Computed values

MnSbTe3 (C2/m) by PBE (remark: doubtful) => DOS within ~0.2 eV of E<sub>F</sub> 0.328 states/eV per atom
zinc-blende InAs, -0.8% isotropic strain within the (001) plane by PBE0 => calculated minimum direct band gap 0.504 eV; vs experiment: unstrained InAs (F-43m): band gap = 0.36 eV
monoclinic Nb<sub>4</sub>AsP<sub>3</sub> (C2, No. 5), +1% axial strain in the [010] direction by PBEsol (remark: doubtful) => DOS within ~0.2 eV of E<sub>F</sub> 0.123 states/eV per atom
rhombohedral ScGaN<sub>2</sub> (scandium gallium nitride) (R-3m, No. 166), using the InGaN<sub>2</sub> cell parameters by PBE (remark: doubtful) => hole conductivity effective mass (directional harmonic mean) 0.559 m0